Simulation summary

Sc2InS [#194], spin-orbit: if heavy / isotropic Eliashberg theory in r2SCAN / superconducting temperature by isotropic Eliashberg theory in r2SCAN, with any correction for spin-orbit coupling 0.0 K
Sc5GaTe4 (310) surface [#87] / r2SCAN+rVV10 / surface energy 0.67 J/m²
defect chalcopyrite HgIn2Te4 / Boltzmann equation in r2SCAN+rVV10 / ratio of the best direction's lattice thermal conductivity to the worst's at 300 K by the Boltzmann equation in r2SCAN 1.06 / lattice thermal conductivity in its worst direction at 300 K by the Boltzmann equation in r2SCAN 1.45 W/(m K) / mean width of the phonons, as a share of their frequency, in r2SCAN with dispersion forces at 300 K 1.6 % / mean lattice thermal conductivity at 300 K by the Boltzmann equation in r2SCAN 1.51 W/(m K)
Ba2Mg3Si4 (001) surface [#12] / DFT (r2SCAN) / surface energy 0.62 J/m²
Mn5ZnGa4 [P4/mmm] / DFT (r2SCAN) / formation energy -0.20 eV per atom
orthorhombic distrontium silicide / evGW0 / computed band gap 0.99 eV
ditantalum boride (Ta2B) [#140], (211) surface / DFT (r2SCAN) / surface energy 3.25 J/m²
BaSrZr2O6 [#65] / DFT (r2SCAN) / bulk modulus 157 GPa
Ba3Si4P6 [P21/m] / HSE06, with r2SCAN's spin-orbit correction / computed band gap in the photodiode 1.06 eV
dibarium trisilicate (Ba2Si3O8) [#14] / hybrid DFT (HSE06) / computed least direct gap 6.30 eV
Sr2SeS [R-3m] / strained cells' stresses (r2SCAN) / longitudinal modulus, as AMSET was given it 92 GPa
C5N4 [#82] / DFT (r2SCAN) / bulk modulus 386 GPa; vs measured: C5N4 (R3c): bulk modulus = 4.4 GPa (equation of state under compression)